When c-Zr3N4 in I-43d (-1% biaxial strain in the (001) plane) is calculated with PET-OMat-S (machine-learned potential), the cell volume per atom is 11.0 Å³/atom. Experiment gives unstrained Zr3N4 (I-43d) a volume of 10.94 Å³/atom (diffraction). When tetragonal CsZn₄BiAs₂ in P4/mmm, #123 ([001] axis strained by +2%, remaining dimensions unchanged) is calculated with PBEsol+SOC, the calculated band gap Eg is 0.00 eV. When monoclinic Ga₂Al₂As₃Sb in C2, #5 is calculated with r²SCAN, the hole effective mass mh* harmonically averaged over directions is 0.180 m₀. We ran GGA-PBEsol on LuRhH6 in R-3m and found that its E_f is -0.41 eV per atom. We ran r²SCAN on tetragonal BaLaS₂F in P4/nmm, #129 ((100) plane strained biaxially by -0.5%) and found that its lowest Γ-point phonon frequency excluding acoustic modes (imaginary reported as negative) is 14.09 1/cm. We ran vdW-DF2 on orthorhombic MgGePAs in I2₁2₁2₁, #24 and found that its cell volume per atom is 25.5 Å³/atom. We ran GGA-PBEsol on YAuZn2Ge in I4mm (remark: without LO-TO splitting) and found that its highest Γ-point phonon frequency is 231 1/cm. We ran LAK on orthorhombic SrCaAg₂Cu₂Si₄ in C222, #21 (remark: doubtful: it includes the strain energy of another functional's geometry) and found that its E_f is -0.18 eV per atom. When tetragonal LiBeP in P4/nmm, #129 (uniaxial strain ∥ [001]: -0.75%) is calculated with HSE06@PBE, the calculated band gap Eg is 1.81 eV. When Pb3SnS3Se in R3m is calculated with PET-OMAD-S (machine-learned potential), the isotropic shear modulus μ (Hill approximation) is 24.34 GPa, the Young's modulus E in the Hill approximation is 63.28 GPa, the C11 is 84.67 GPa, the C12 is 28.41 GPa, the C13 is 45.13 GPa and the C33 is 67.86 GPa. When trigonal TiWNbC₃ in P3m1, #156 is calculated with GGA-PBEsol, the lowest Γ-point phonon frequency excluding acoustic modes (imaginary reported as negative) is 110.4 1/cm. We ran GGA-PBEsol on Sc3Co6ZnIn2 in C2/m and found that its E_f is -0.21 eV per atom. When MgGeN2 in R3m (+3% biaxial strain in the (10-10) plane) is calculated with N12-SX, the calculated smallest direct gap is 1.390 eV. In experiments on MgGeN2 (Pna21), the band gap is 4.28 eV (film, optical transmittance). When tetragonal Ba₂Au₂CoO₂Se₂ in I4/mmm, #139 is calculated with PET-OMat-S (machine-learned potential) (remark: without LO-TO splitting), the highest Γ-point phonon frequency is 351 1/cm. When CuAl2-type Ta2Ni in I4/mcm (on the lattice of Ta2Si) is calculated with r²SCAN, the avg. NN distance rNN is 2.603 Å and the mean bond length between the Ni site and its 10 nearest neighbours is 2.619 Å. When Be2Cd3STe4 in Imm2 (at 4 GPa) is calculated with r²SCAN, the low-frequency dielectric constant is 10.0.